{"compound": "antiperovskite Ce₃InN", "system": "NSP calculation", "method": "GGA-PBE", "formation energy [eV/atom]": -0.79}
{"compound": "SnTh₃", "space_group": "Pm-3m", "system": "(110) slab", "method": "GGA-PBE", "surface energy [J/m2]": 1.17}
{"compound": "NaTaN2", "space_group": "R-3m", "method": "HSE", "calculated least direct gap [eV]": 2.92}
{"compound": "HfN", "space_group": "P6₃/mmc", "lab value": "HfN (cubic, Fm-3m): density 13.9 g/cm³", "method": "GGA-PBEsol", "density [g/cm³]": 14.00, "states at Fermi level [per eV per atom]": 0.32}
{"compound": "CNV₂", "space_group": "P6₃/mmc", "system": "(10-10) slab", "method": "r2SCAN+rVV10", "work function [eV]": 4.54}
{"compound": "Bi₂ILaO₄", "space_group": "P4/mmm", "method": "r2SCAN+D4", "formation energy [eV/atom]": -2.10}
{"compound": "MoC/HfO₂ (2.3 nm)/SiO₂ (0.4 nm) stack with 1 Sc in the cap plane, 3 N in the O plane and 2 Re in the contact plane", "method": "PBEsol rigid separation", "work of separation [J/m²]": 7.29}
{"compound": "Ir₂Si₂Zr", "space_group": "Pbcm", "method": "r²SCAN", "net magnetic moment [μB/atom]": 0.00}
{"compound": "dimer configuration Cl-Si(O)(O)-Si-Br", "method": "VASP (PBE, half hole)", "Si 2p shift of the right atom [eV]": 0.88}
{"compound": "B₂LaOs₂", "space_group": "Fddd", "system": "(111) slab", "method": "RPBE", "remark": "on (111), nearest to B and Os", "barrier to splitting gaseous N2 in RPBE [eV]": 0.32, "barrier to splitting adsorbed N2 in RPBE [eV]": 1.37, "transition-state energy for splitting N2 in RPBE [eV]": 0.32, "energy of N2's fragments side by side in RPBE [eV]": -1.12}
{"compound": "PaTe₂", "space_group": "P-3m1", "method": "r2SCAN+D4", "formation energy [eV/atom]": -0.98}
{"compound": "LaGeI", "space_group": "R-3m", "method": "vdW-DF-cx", "net magnetic moment [μB/atom]": 0.00}
{"compound": "MgPo₂Sc₂Te₂", "space_group": "R-3m", "method": "r2SCAN+rVV10", "volume [Å³/atom]": 30.4}
{"compound": "H-LaBO3", "space_group": "P21/m", "method": "r²SCAN", "formation energy [eV/atom]": -3.33}
{"compound": "BiCd₂GaO₆", "space_group": "R3", "system": "gap: HSE06, wavelength: 589, thickness: 500", "method": "an independent-particle absorption spectrum (r2SCAN, shifted to HSE06's gap)", "calculated height of the onset of absorption above the band gap [eV]": 0.32, "refractive index at 589 nm": 2.37, "birefringence at 589 nm": 0.109}
{"compound": "FeRhSi₂Y", "space_group": "I-4m2", "system": "(114) slab, NSP calculation", "method": "r2SCAN+rVV10", "surface energy [J/m2]": 2.32}
{"compound": "o-RuScSi", "method": "r²SCAN", "density [g/cm³]": 6.04, "energy above competing phases [meV/atom]": 33, "cohesive energy [eV/atom]": 5.93, "states at Fermi level [per eV per atom]": 0.83}
{"compound": "B₂O₄Sr", "space_group": "Pbcn", "lab value": "volume 12.26 Å³/atom (293 K, diffraction)", "method": "r²SCAN", "volume [Å³/atom]": 12.3}
{"compound": "CPa", "space_group": "Fm-3m", "method": "GGA-PBE", "density [g/cm³]": 12.31, "energy above competing phases [meV/atom]": -40, "cohesive energy [eV/atom]": 7.87, "states at Fermi level [per eV per atom]": 0.87}
{"compound": "Ba₄Sb₃SiZn₂", "space_group": "Cm", "method": "r²SCAN", "density [g/cm³]": 5.09, "energy above competing phases [meV/atom]": 92, "cohesive energy [eV/atom]": 3.20, "states at Fermi level [per eV per atom]": 0.51}
{"compound": "LaIrSi", "space_group": "P213", "system": "(110) surface", "method": "RPBE", "adsorption energy of H by RPBE [eV]": -0.76, "adsorption energy of CH3 by RPBE [eV]": 0.15, "adsorption energy of H less that of CH3 by RPBE [eV]": -0.91}
{"compound": "CSc₂Sn", "space_group": "P6₃/mmc", "method": "r²SCAN", "volume [Å³/atom]": 18.2}
{"compound": "Cu₂Sc", "space_group": "I4/mmm", "method": "r²SCAN", "volume [Å³/atom]": 14.8}
{"compound": "C₂CaN₂O₂", "space_group": "Fdd2", "method": "r²SCAN", "net magnetic moment [μB/atom]": 0.00}
{"compound": "CdSe grown cation-first on Ga₃InAs₄ that is strained by +1%", "method": "VASP (LAK)", "remark": "positive if it keeps its carrier in the second material", "valence band offset [eV]": 1.00, "conduction band offset [eV]": -0.567}
{"compound": "CePd2Ga3", "space_group": "P6/mmm", "system": "(10-10) surface", "method": "RPBE", "energy of CH4's fragments side by side in RPBE [eV]": 0.67}
{"compound": "AlAsSeZn", "space_group": "R3m", "method": "r²SCAN", "electronic permittivity by r2SCAN": 7.28}
{"compound": "GeTe", "space_group": "Pnma", "method": "r2SCAN+D4", "barrier to sliding [meV/Å²]": 3.16}
{"compound": "three-coordinated O vacancy next to Ta and Sc dopants in HfO₂ (Δμ(O) = −1.6 eV)", "method": "HSE", "depth of the first electron [eV]": 1.98, "correlation energy U [eV]": 0.135, "binding energy [eV]": 0.602}
{"compound": "O-bridged Si dimer terminated by F (left) and H (right)", "method": "Quantum ESPRESSO (PBE, equivalent core)", "O 1s shift [eV]": -0.60, "Si 2p shift of the left atom [eV]": 2.07, "Si 2p shift of the right atom [eV]": 1.20}
{"compound": "H₂N-Si(NH)-Si-H dimer configuration", "method": "GGA-PBE", "strain and crowding energy [eV per dimer]": 1.03, "ionisation energy [eV]": 3.29}
{"compound": "Ba₅Nb₂O₁₀", "space_group": "C222₁", "method": "HSE", "calculated band gap [eV]": 4.28}